Calculated properties

At the LDA level, ordered W₀.₇₅Mo₀.₂₅B₂ in P3m1 (remark: doubtful: it includes the strain energy of another functional's geometry) shows an E_f of -0.40 eV atom⁻¹.

According to PBEsol, TiMnO₃-I (remark: not the ground state) has an E_f of -2.47 eV atom⁻¹. Experiment gives it a formation enthalpy of -1358.5 kJ/mol, or -2.8161 eV/atom (298 K).

According to PBEsol, layered LiCrO₂ (remark: not the ground state) has an E_f of -2.11 eV atom⁻¹.

At the PBEsol level, ordered CuCl₀.₅Br₀.₅ in P3m1 (remark: doubtful: it includes the strain energy of another functional's geometry) shows an E_f of -0.35 eV atom⁻¹.

At the PBEsol level, Cu₂ZnTiS₄ in I4̄2m shows an E_f of -0.77 eV atom⁻¹.

At the PBEsol level, MnFeSn₄ in I422 shows an E_f of -0.02 eV atom⁻¹.

According to MACE-MPA-0 (machine-learned potential), Ga₂PC₂ in I4/mmm (remark: doubtful: it relaxed to a cell whose proportions differ from the given one's by over 8%) has an E_f of 0.84 eV atom⁻¹.

According to SevenNet-l3i5 (machine-learned potential), PbNdZnTaO6 in F-43m has an E_f of -2.25 eV atom⁻¹.

At the PBEsol level, FeCoNi in Pmm2 shows an E_f of -0.03 eV atom⁻¹.

At the PET-OMat-S (machine-learned potential) level, CoCd₂ in Fddd shows an E_f of 0.17 eV atom⁻¹.

At the PET-OMAD-S+D3(BJ) (machine-learned potential) level, GeSn5N8 in Pm shows an E_f of 0.08 eV atom⁻¹.

According to PBEsol, ScTaO₄ in P4̄m2 (remark: doubtful: it includes the strain energy of another functional's geometry) has an E_f of -3.16 eV atom⁻¹.

According to PBEsol, L12 Pt₃Ga has an E_f of -0.47 eV atom⁻¹. When it is measured, the formation enthalpy is -165 kJ/mol, or -0.428 eV/atom (powder, direct synthesis calorimetry at 1373 K).

According to LDA, FeCoPt2B4 in Pm has an E_f of -0.25 eV atom⁻¹.

According to PBE, InAgS in Cmme has an E_f of -0.05 eV atom⁻¹.

According to PBE, Ag₃CuCo₂Sn₂ in Amm2 (remark: doubtful: it includes the strain energy of another functional's geometry) has an E_f of 0.21 eV atom⁻¹.

At the PBE+U level, Sr₄MnRe₂O₁₂ in R3m shows an E_f of -2.66 eV atom⁻¹.

At the PBE+D3(BJ) level, AgInNCl in R3m shows an E_f of -0.03 eV atom⁻¹.

According to PBEsol, CaSi₂ in Fm3̄m has an E_f of 0.45 eV atom⁻¹. Measurements on CaSi2 (C12, R-3m) find a formation enthalpy of -151 kJ/mol (298 K).

At the PBE+U level, Rb4NiV2O6 in C2/m shows an E_f of -1.74 eV atom⁻¹.

According to LDA, Al₂MnAg in P4/mmm (remark: doubtful: it includes the strain energy of another functional's geometry) has an E_f of -0.13 eV atom⁻¹.

According to MACE-MPA-0 (machine-learned potential), ordered PtGe₀.₄Si₀.₆ in C2/m has an E_f of -0.38 eV atom⁻¹.

At the PBE level, Rb3Ag3Bi2 in P-6m2 shows an E_f of 0.08 eV atom⁻¹.

According to LDA, ordered Ga₀.₅Al₀.₅N in C2/m (remark: doubtful: it includes the strain energy of another functional's geometry) has an E_f of -0.98 eV atom⁻¹.

At the PBE level, NaNSe2 in Imm2 shows an E_f of 0.19 eV atom⁻¹.

At the PBEsol+D3 level, Ga₅NSb₄ in I4̄ shows an E_f of -0.15 eV atom⁻¹.

According to PBEsol, ordered PbZr₀.₅Ti₀.₅O₃ in I4/m has an E_f of -2.48 eV atom⁻¹.

According to PET-MAD-S 1.6 (machine-learned potential), Hg5Zn3S4Se4 in Cm has an E_f of -0.46 eV atom⁻¹.

According to PBE, VNbCSi in R3m has an E_f of -0.43 eV atom⁻¹.

According to PBE+U, ordered Ba₀.₅Sr₀.₅Ni₂O₄ in Pmmn has an E_f of -1.60 eV atom⁻¹.

At the r²SCAN level, BaZrTe₃ in P6₃/mmc (remark: doubtful: it includes the strain energy of another functional's geometry) shows an E_f of -1.40 eV atom⁻¹.

According to PBEsol, Au2Sn in P63/mmc has an E_f of -0.02 eV atom⁻¹.